First-principles data

* Ti3Nb2C4 (C2/m), (001) surface, 19.6 Å film: HISS density of states within about 0.2 eV of the Fermi level 0.308 states/eV per atom
* Cu2CdGeS3Te (Cm), Mn substituting for Cu, 1 in 8: LDA (remark: doubtful: the moment doesn't fit the electron count, so bands are partly filled on this k-mesh) calculated gap between filled and empty levels 0.000 eV
* Mo2WPt6Cu2Ni (Amm2): PBEsol volume 14 Å³ per atom
* CsKTe3 (Cmc21): HSE06 volume 43 Å³ per atom
* YbCuSb (Cmc21), Sn_Sb, 1-in-8 replacement: PBEsol (remark: doubtful) density of states within about 0.4 eV of the Fermi level 4.782 states/eV per atom
* Ta5Ru6Pt(010) surface (Immm), film thickness 10.2 Å: HSE12s work function 3.8 eV
* ordered Hf0.5Ti0.5S (Imm2): r²SCAN density of states within about 0.4 eV of the Fermi level 0.182 states/eV per atom, energy of mixing from TiS and HfS in the P-6m2 structure 10.51 meV/atom
* Ta2Nb5 (I4/mmm): r²SCAN density of states within about 0.2 eV of the Fermi level 1.447 states/eV per atom
* TiMnCu4Ga2 (P4/mmm), W_Ti, 1-in-4 replacement: PBEsol density of states within about 0.4 eV of the Fermi level 0.397 states/eV per atom, spin polarisation near the Fermi level 3.18 %, net spin moment of the cell 15.73 μB, largest spin moment on one atom 3.523 μB
* Sc5In2Al (I4/mmm): MACE-MPA-0 (machine-learned potential) (remark: doubtful: it relaxed to a cell whose proportions differ from the given one's by over 8%) bulk modulus 62 GPa
* NbW3 (Fm-3m), V_W (q = 0) (next to 4 Nb and 4 W), 32-atom host supercell: MS1 density of states within about 0.4 eV of the Fermi level 0.536 states/eV per atom
* Cr2TaNbF12 (I4/mmm): PBEsol largest spin moment on one atom 3.183 μB
* RuRhCoAl(11-20) surface (P3m1), film thickness 8.2 Å: r²SCAN+rVV10 surface energy 2.6 J/m²
* GaSn2Sb (I-42d), Pb_Ga, 1-in-8 replacement: BEEF-vdW density of states within about 0.4 eV of the Fermi level 0.194 states/eV per atom
* YHBrI (P-3m1), free-standing 2D crystal, 2-layer: rVV10 electron effective mass 1.37 electron masses
* YSc3In3N7 (Cm), Sn_In (site 2 of 3), 1-in-9 replacement: PBEsol substitution energy 0.8 eV
* Sc4GaC2Bi(11-20) surface (P-6m2), film thickness 6.7 Å: LDA calculated band gap 0.0 eV
* Pd2B (Pnnm), Cu_Pd, 1-in-16 replacement: HSE06 density of states within about 0.4 eV of the Fermi level 0.211 states/eV per atom
* PdPbF6(11-20) surface (R-3m), film thickness 3.7 Å: PBEsol calculated band gap 1.4 eV
* GaAl2P2Sb(010) surface (Cm), film thickness 10.0 Å: HSE12s+SOC electron affinity 4.3 eV
* MnPb2 (I4/mcm): PBEsol (remark: not the ground state) density 11.60 g/cm³, mean distance to the nearest neighbour 2.890 Å, lattice constant a 6.935 Å, lattice constant c 5.586 Å, mean distance from Pb to its 15 nearest neighbours 3.374 Å
* Zr3GeO8 (I-42m), Co_Ge, 1-in-4 replacement: HSE06 calculated widest gap near the Fermi level 2.405 eV, calculated gap between filled and empty levels 2.405 eV, net spin moment of the cell 5 μB, largest spin moment on one atom 3.286 μB
* gamma-pentaniobium trisilicide, Sc_Nb (8-fold site), 1-in-20 replacement: r²SCAN substitution energy 0.4 eV
* HfFeGe(001) surface (I4/mmm), film thickness 19.7 Å: optB86b-vdW (remark: doubtful) work function 3.6 eV
* CoCu2Al3(11-20) surface (P3m1), film thickness 8.2 Å: LDA (remark: doubtful: it includes the strain energy of another functional's geometry) surface energy 1.6 J/m²
* NaGeBiTe3(11-20) surface (P3m1), film thickness 10.8 Å: r²SCAN+rVV10 (remark: doubtful: it includes the strain energy of another functional's geometry) surface energy 0.5 J/m²
* Pd3NiGa4 (R3), Mn_Ni, 1-in-4 replacement: r²SCAN density of states within about 0.4 eV of the Fermi level 0.250 states/eV per atom, spin polarisation near the Fermi level -6.17 %, net spin moment of the cell 4.603 μB, largest spin moment on one atom 4.090 μB
* HgSb2SeSCl2 (Cm): PET-OMat-S (machine-learned potential) (remark: doubtful: it relaxed to a cell whose proportions differ from the given one's by over 8%) highest zone-centre vibration of the computed cell 298.5 cm⁻¹
* AuCu3-type YbSn3: PBEsol volume 25 Å³ per atom; vs lab value: volume = 28.72 Å³/atom (diffraction)
* Ba2CaCu2ZnO6 (P4/mmm): PBEsol (remark: without LO-TO splitting) highest zone-center phonon 766 cm⁻¹
* Sr2NiH5 (I4mm): SOGGA density of states within about 0.2 eV of the Fermi level 0.243 states/eV per atom
* Hf2Ti6C5 (Cm), neutral Hf vacancy (3-fold site), 26-atom cell: PBEsol density of states within about 0.4 eV of the Fermi level 0.607 states/eV per atom